DFT results

[HSE06] Cl4SrZn in I4_1/a: calculated E_gap = 6.06 eV
[r2SCAN] Na2Ba2In in I4/mmm: calculated E_gap = 0.00 eV
[HSE06] Cd2P2Se6 in R-3: calculated E_gap = 2.14 eV [experimental value: band gap = 2.29 eV]
[r2SCAN+rVV10] K2AgRhCl6 in P-3m1: calculated Kane parameter E_p for the transition across the lowest direct bandgap = 0.00 eV